Calculations on Zn4GeBr4 [P-43m] with GGA-PBE (remark: without LO-TO splitting) yield a highest Γ-point phonon frequency of 203 cm⁻¹.
With optB88-vdW, we obtain for Li3Ga2 [R-3m] a D(E) averaged from about 0.2 eV below to about 0.2 eV above EF of 0.196 states/eV per atom.
With GGA-PBE, we obtain for ordered Ge₀.₂Si₀.₈C [No. 82] (uniaxial strain ε = -3% along [110]) a harmonic average of the effective mass of holes over crystal directions of 0.487 m₀.
With GGA-PBE, we obtain for Hf4CNS2 [P312] a total energy with respect to the P3̄m1-ordered phase of -13.84 meV/atom.
With AM05, we obtain for Ba₂ZrTiO₆ [No. 225] (remark: doubtful: it includes the strain energy of another functional's geometry) a formation energy per atom of -3.35 eV atom⁻¹.
With WC, we obtain for simple cubic Sb an average band velocity magnitude at EF of 15.73 10⁵ m/s.
With r2SCAN meta-GGA, we obtain for Be₃AlPBi₂ [No. 187] (at p = 8 GPa) a D(E) averaged from about 0.2 eV below to about 0.2 eV above EF of 0.207 states/eV per atom.
Calculations on Sn3Ge3As8 [R3] with PBE+D3 yield a formation energy per atom of 0.14 eV atom⁻¹.
With PET-OMAD-S (machine-learned potential), we obtain for AlB2-type TiB2 [P6/mmm] a minimum optical phonon frequency ω_min at the Γ point (imaginary modes negative) of 503.1 cm⁻¹.
Experimentally, unstrained BaTiO3 (Amm2) has a volume of 12.85 Å³/atom (diffraction). With rigid-ion Morse (force field), we obtain for orthorhombic perovskite BaTiO₃ (-3% biaxial strain parallel to (010)) (remark: doubtful) a mean atomic volume of 12.3 Å3/atom.
When Ba2CoMoO6 (Fm-3m) at ambient pressure is measured, a = 8.086 Å. With r2SCAN meta-GGA, we obtain for double perovskite Ba₂CoMoO₆ (at p = 10 GPa) a unit-cell edge length a of 7.900 Å, a crystallographic density Dx of 7.081 g/cc, a ⟨dNN⟩ of 2.105 Å, a shortest O–neighbor distance in the first coordination shell of 1.919 Å, a maximum distance from O to its first-shell neighbors of 2.031 Å and a volumetric strain of -5.751 %.
With r2SCAN meta-GGA, we obtain for MnCuZnAl [No. 99] (at p = 12 GPa) a net spin moment of 0.64 μ_B/atom.
With vdW-DF-cx, we obtain for MgAg6 [I4/mmm] (+1% uniaxial strain along [100]) a mean atomic volume of 17.3 Å3/atom.
Calculations on TaMo₃S₅Se₃ [No. 6] ([001] axis strained by +1.5%, remaining dimensions unchanged) with GFN1-xTB (tight binding) yield a D(E) averaged from about 0.4 eV below to about 0.4 eV above EF of 0.285 states/eV per atom, a total energy per atom referenced to zero strain of 1.044 meV/atom and an applied uniaxial stress (σ > 0 for tension) of 1.190 GPa.
Calculations on Rh₂Ni [No. 164] with GGA-PBEsol yield an elastic tensor component C12 of 179.7 GPa, an elastic tensor component C13 of 147.7 GPa, an elastic tensor component C33 of 480.0 GPa, an elastic tensor component C44 of 127.5 GPa, a max. atomic spin moment ms of 0.369 Bohr magnetons and a ħω_p (directional average) of 7.730 eV.
With RPBE+SOC, we obtain for Si₂CGe [No. 8] a D(E) averaged from about 0.2 eV below to about 0.2 eV above EF of 0.119 states/eV per atom.
Calculations on alpha-PbO2-type MgH₂ (+2% biaxial strain parallel to (001)) with GGA-PBE (remark: without LO-TO splitting) yield a highest Γ-point phonon frequency of 1415 cm⁻¹.
With SevenNet-0 (machine-learned potential), we obtain for K2AgCoF6 [Fm-3m] a minimum optical phonon frequency ω_min at the Γ point (imaginary modes negative) of -68.38 cm⁻¹.
Calculations on Pb₂TiSnO₆ [No. 25] (+0.75% biaxial strain parallel to (100)) with MACE-MPA-0 (machine-learned potential) yield a mean atomic volume of 13.9 Å3/atom.
With GGA-PBE, we obtain for Cd3Hg2Te5 [R3m] (-2% biaxial strain in the (100) plane) a mean atomic volume of 35.7 Å3/atom.
Calculations on In₃GaAlN₅ [No. 8] with revPBE+D3(BJ) (remark: doubtful: it includes the strain energy of another functional's geometry) yield a formation energy per atom of -0.34 eV atom⁻¹.
Experimentally, unstrained AlAs (zinc blende, F-43m) has a highest zone-centre phonon of 363 cm⁻¹ (Raman). With SevenNet-l3i5+D3(BJ) (machine-learned potential), we obtain for wurtzite AlAs (-2% biaxial strain parallel to (101̄0)) (remark: without LO-TO splitting) a highest Γ-point phonon frequency of 374 cm⁻¹.
Calculations on YScAl₂N₄ [No. 10] (-0.5% biaxial strain parallel to (001)) with GW (G0W0 from PBE) yield a calculated Eg^dir of 1.497 eV.
With r2SCAN meta-GGA, we obtain for alpha-Co (+1.6% biaxial strain parallel to (0001)) (remark: doubtful) a total energy per atom referenced to zero strain of 7.917 meV/atom.
With GGA-PBE, we obtain for InLi₃O₂ [No. 67] a D(E) averaged from about 0.4 eV below to about 0.4 eV above EF of 0.176 states/eV per atom.
Calculations on Cd₅HgS₂Se₄ [No. 156] (+2.4% biaxial strain parallel to (0001)) with GGA-PBE yield a strain along the (0001) plane normal of -1.975 %.
Calculations on ordered WSe₀.₇₅Te₁.₂₅ [No. 6] with rev-vdW-DF2 yield a formation energy per atom of -0.22 eV atom⁻¹.
Calculations on ordered Mg₀.₇₅Zn₀.₂₅O [No. 65] (-3% biaxial strain parallel to (001)) with GGA-PBEsol yield a minimum optical phonon frequency ω_min at the Γ point (imaginary modes negative) of 166.6 cm⁻¹.
Calculations on GeSi₄C₄Sn [No. 44] with GGA-PBE yield a D(E) averaged from about 0.2 eV below to about 0.2 eV above EF of 0.094 states/eV per atom.
Measurements on GeSb2Te4 (stable, layered, R-3m) find a density of 6.467 g/cm³ (calculated from lattice parameters). With r2SCAN meta-GGA, we obtain for GeSb₂Te₄ [No. 119] a unit-cell edge length a of 6.077 Å, a lattice parameter c of 12.06 Å, a crystallographic density Dx of 6.167 g/cc and a ⟨dNN⟩ of 3.009 Å.
Measurements on ZnS (F-43m) find a Poisson's ratio of 0.31 (sphalerite), a longitudinal speed of sound of 5.398 km/s (295 K, Voigt-Reuss-Hill average of measured elastic constants), a transverse speed of sound of 2.776 km/s (295 K, Voigt-Reuss-Hill average of measured elastic constants) and a Debye temperature of 352 K (sphalerite, 77 K). With r2SCAN meta-GGA, we obtain for zinc blende ZnS [No. 216] a Hill-averaged Poisson ratio of 0.301, a polycrystalline longitudinal sound velocity of 5.561 km/s, a transverse elastic wave velocity in the polycrystal of 2.967 km/s and a Debye temperature from elastic constants of 367.0 K.
Calculations on AlB₃N₄ [No. 44] with GFN1-xTB (tight binding) (remark: doubtful: it relaxed to a cell whose proportions differ from the given one's by over 8%) yield a mean atomic volume of 11.5 Å3/atom.